[PET-MAD-S 1.6 (machine-learned potential)] bcc V: atomic volume = 13.5 Å³/atom [experiment: volume 13.89 Å³/atom (diffraction)]
[GGA-PBEsol] HfGe2SiO8 [P3]: m_e* = 0.68 m_0
[GGA-PBEsol] ScCu2InO4 [C2/m]: ΔH_f = -1.79 eV per atom
[GGA-PBEsol] Cd5SSe2Te2 [Imm2] (remark: doubtful): D(E) averaged from about 0.2 eV below to about 0.2 eV above E_F = 0.210 states/eV per atom
[CHGNet 0.3.0 (machine-learned potential)] TiPtAl2 [Fm-3m], +1% [110] uniaxial strain, lateral dimensions fixed: elastic strain energy = 0.979 meV atom⁻¹, σ (uniaxial, tension positive) = 1.999 GPa
[HSE06@PBE] GeSi11 [Cm]: calculated direct band gap = 1.212 eV
[PET-MAD-S 1.6+D3(BJ) (machine-learned potential)] AlB7P8 [Imm2] (remark: doubtful: it relaxed to a cell whose proportions differ from the given one's by over 8%): min. optical phonon freq. at Γ (imag. as negative) = -236.5 cm⁻¹
[GGA-PBE] Hf3W3Ga2 [R32]: atomic volume = 17.9 Å³/atom
[HSE06@PBE] ordered Cs0.5Rb1.5Se3 [Cm], -1.5% (001) biaxial strain: calculated bandgap = 1.29 eV
[LDA] BaCo2CN [Fmmm]: D(E) averaged from about 0.2 eV below to about 0.2 eV above E_F = 0.549 states/eV per atom
[GGA-PBE] Sc2Ag5Al [R-3m]: D(E) averaged from about 0.2 eV below to about 0.2 eV above E_F = 0.609 states/eV per atom
[GGA-PBE] ZrO2 [Pbcn]: m_e* = 1.44 m_0
[GGA-PBE] CeZr [R-3m], +1.5% biaxial strain in (0001), no Poisson relaxation: D(E) averaged from about 0.2 eV below to about 0.2 eV above E_F = 2.651 states/eV per atom, average v_F = 2.354 10⁵ m/s, elastic strain energy = 4.140 meV atom⁻¹, average in-plane stress (tensile positive) = 1.991 GPa
[r²SCAN] Co2GeSi [P21], +1.5% uniaxial strain along [100], other dimensions held: mean nearest-neighbour distance = 2.324 angstrom, d_min(Ge–first shell) = 2.358 angstrom, longest Ge–X distance (X = first-shell neighbor) = 2.836 angstrom
[GGA-PBEsol] Ni4AgPdSn2 [R3m]: atomic volume = 14.1 Å³/atom
[AM05] C15 ZrV2, -2.4% (001) biaxial strain: D(E) averaged from about 0.2 eV below to about 0.2 eV above E_F = 1.858 states/eV per atom, elastic strain energy = 5.847 meV atom⁻¹, average in-plane stress (tensile positive) = -2.457 GPa
[MACE-MPA-0 (machine-learned potential)] TaP [Fm-3m] (remark: without LO-TO splitting): highest-frequency Γ mode without LO–TO splitting = 258 cm⁻¹ [experiment: TaP (non-centrosymmetric body-centred tetragonal (NbAs type), I41md): highest zone-centre phonon 410.9 cm⁻¹ (single crystal, 300 K, polarized micro-Raman)]
[PBE+D3(BJ)] ordered GaSe0.5S0.5 [P-6m2] (remark: doubtful): crystallographic density D_x = 4.527 g/cc
[GGA-PBEsol] ordered W0.5Mo0.5S2 [Pm], +2.4% biaxial strain in (001), no Poisson relaxation: D(E) averaged from about 0.4 eV below to about 0.4 eV above E_F = 0.329 states/eV per atom
[HSE06@PBE] In2GaYN4 [Pm], +2% uniaxial strain parallel to [001]: calculated bandgap = 1.57 eV
[GGA-PBEsol] MoAg [Cmmm], -2.4% uniaxial strain parallel to [100]: D(E) averaged from about 0.2 eV below to about 0.2 eV above E_F = 0.648 states/eV per atom, average v_F = 5.891 10⁵ m/s, elastic strain energy = 0.807 meV atom⁻¹, σ (uniaxial, tension positive) = -0.887 GPa
[GGA-PBE] CsBiO2 [C2/c]: atomic volume = 26.3 Å³/atom
[r²SCAN0] CuAu-I ordered Ga0.5In0.5As [P-4m2], -1% (001) biaxial strain: calculated direct band gap = 1.627 eV [experiment: Ga0.5In0.5As (alloy, F-43m): band gap 0.72 eV (polycrystal, 300 K, direct, n = 5e16 to 2.5e18 cm-3, photoconductivity)]
[GGA-PBEsol] Ga3AlN4 [P3m1]: hole effective mass m_h* harmonically averaged over directions = 0.541 m_0